DFT results

- HfZrS3Te (space group P3m1, trigonal), -1% biaxial strain in the (0001) plane: rVV10 theoretical band-gap energy 0.00 eV
- PdO2 (space group P-3m1): HSE06+D3(BJ) theoretical band-gap energy 2.43 eV
- hexagonal GeSb4Te7, -0.75% uniaxial strain along [11-20]: optB86b-vdW theoretical band-gap energy 0.27 eV [experiment: GeSb4Te7 (amorphous): optical gap 0.5 eV (film, optical transmission)]
- ordered Mg0.5Zn0.5Se (space group R-3m, rhombohedral): r2SCANh theoretical band-gap energy 1.41 eV
- Al5PAsSb3 (space group Imm2): r2SCAN+D3(BJ) theoretical band-gap energy 1.25 eV
- cesium potassium bromide CsK2Br3 (space group Immm, orthorhombic), at 6 GPa: GW (G₀W₀@HSE06) theoretical band-gap energy 7.44 eV
- rubidium tantalum selenide RbTaSe2 (space group P-6m2, hexagonal): HSE06 theoretical band-gap energy 0.97 eV
- Ga2Ag2S3Se (space group C2, monoclinic): PBEsol theoretical band-gap energy 0.76 eV
- ordered Ta0.75Nb0.25 (space group Cmcm, orthorhombic): HSE06 theoretical band-gap energy 0.00 eV
- K2ZnGeCl6 (space group R3), -1.5% biaxial strain in the (10-10) plane: HSE06 theoretical band-gap energy 4.84 eV
- MgCdZn3S5 (space group R3m), -2% uniaxial strain along [1-100]: HSE06 theoretical band-gap energy 2.82 eV
- CSe2 (space group Cmce), at 1.5 GPa: HISS theoretical band-gap energy 2.73 eV
- SbNO (space group Cc, monoclinic), -0.5% biaxial strain in the (001) plane: MS2 theoretical band-gap energy 1.66 eV
- potassium magnesium antimonide KMg4Sb3 (space group R-3m, rhombohedral): HSE06 theoretical band-gap energy 1.19 eV
- Cs2RbInF6 (space group Fm-3m): GW (G₀W₀@r2SCAN) theoretical band-gap energy 9.16 eV
- Y2B2O4SeS (space group Cm): HSE06 theoretical band-gap energy 3.56 eV
- ZnMg3SeTe3 (space group R3m, rhombohedral): HSEsol theoretical band-gap energy 2.26 eV
- wolframite-type ScNbO4 (space group P2/c), on the lattice of InNbO4: ωB97X theoretical band-gap energy 10.16 eV [experiment: unstrained ScNbO4 (monoclinic wolframite-type, P2/c): band gap 4.8 eV (powder, UV-vis diffuse reflectance)]
- TaVNbRu (space group Imma): HSE06 theoretical band-gap energy 0.00 eV
- W7Ir intermetallic (space group C2/m, monoclinic): HSE06 theoretical band-gap energy 0.00 eV
- TaNi2 intermetallic (space group Fd-3m, cubic): PBEsol theoretical band-gap energy 0.00 eV
- strontium zinc lead sulfide Sr2ZnPbS4 (space group P2/m, monoclinic): HSE06 theoretical band-gap energy 2.31 eV
- AlB2N2P (space group I-4m2, tetragonal), +1.5% uniaxial strain along [001]: WC theoretical band-gap energy 1.08 eV
- Cu4Zn4As3P (space group I4mm, tetragonal): HISS theoretical band-gap energy 0.00 eV